DFT results

orthorhombic Ca$_2$MgS$_3$ (space group Immm); GW (G₀W₀@r²SCAN); calculated E$_g$ (direct) 5.203 eV
orthorhombic ordered In$_{0.5}$Al$_{0.5}$P$_{0.5}$Sb$_{0.5}$ (space group Pmm2), constrained to the InGaPSb lattice; GW (G₀W₀@r²SCAN); calculated E$_g$ (direct) 1.016 eV
orthorhombic InGaS$_3$ (space group Cmc2$_1$), (010)-plane biaxial strain: +1.5%; HSE12+SOC; calculated E$_g$ (direct) 2.959 eV [experiment: unstrained InGaS3 (P61): band gap = 2.73 eV (imaging spectroscopic ellipsometry)]
tetragonal SrCu$_2$Te$_2$ (space group I4/mmm), -1.2% axial strain in the [100] direction; HSE12s+SOC; calculated E$_g$ (direct) 1.189 eV; elastic strain energy 1.002 meV atom⁻¹; tension-positive uniaxial stress -1.072 GPa
trigonal GaAl$_2$P$_3$ (space group P3m1), (0001)-plane biaxial strain: -2.4%; HSE06; calculated E$_g$ (direct) 3.347 eV
wolframite-type ScTaO4 (space group P2/c), -0.75% biaxial strain in the (010) plane; HSE12s; calculated E$_g$ (direct) 6.227 eV; elastic strain energy 1.468 meV atom⁻¹; mean in-plane stress σ$_∥$ (positive = tensile) -2.732 GPa
rhombohedral Cd$_2$Zn$_4$S$_5$Se (space group R3m); PBE0; calculated E$_g$ (direct) 3.006 eV
monoclinic ordered Ba$_{0.5}$Sr$_{0.5}$Pb$_2$Te$_3$ (space group C2/m), -2.4% axial strain in the [010] direction; HSE06; calculated E$_g$ (direct) 1.859 eV
trigonal SiBiSe$_3$ (space group P-31m), constrained to the SiBiTe$_3$ lattice; LDA; calculated E$_g$ (direct) 0.331 eV
frankdicksonite (barium difluoride), (110)-plane biaxial strain: +0.8%; optB88-vdW; calculated E$_g$ (direct) 6.735 eV [experiment: unstrained BaF2 (fluorite, Fm-3m): smallest direct gap = 11.0 eV (single crystal, Γ15-Γ1 interband transition, above exciton peak, reflection spectra)]
orthorhombic H$_2$HgNCl (space group Pmma); r²SCAN+rVV10; calculated E$_g$ (direct) 2.974 eV
orthorhombic ordered Ga$_{0.75}$Al$_{0.25}$P$_{0.5}$As$_{0.5}$ (space group Fmm2), strained +5.4% in shear between [010] and [001]; DD-RSH-CAM; calculated E$_g$ (direct) 1.879 eV
Li4MgN2 (space group R-3m); HSE06; calculated E$_g$ (direct) 1.146 eV
tetragonal Li$_2$CdSnS$_4$ (space group I-42m); HSE06; calculated E$_g$ (direct) 2.983 eV [experiment: Li2CdSnS4 (orthorhombic, Pmn21): band gap = 3.26 eV]
rhombohedral ordered Ga$_{0.25}$Al$_{0.75}$N (space group R-3m), (0001)-plane biaxial strain: -2%; PBEsol; calculated E$_g$ (direct) 4.042 eV [experiment: Ga0.25Al0.75N (alloy, wurtzite, P63mc): band gap = 5.25 eV (film, 300 K, deep-UV photoluminescence)]
monoclinic ordered Na$_{0.5}$Li$_{0.5}$AuF$_4$ (space group C2/m); HSE06; calculated E$_g$ (direct) 4.536 eV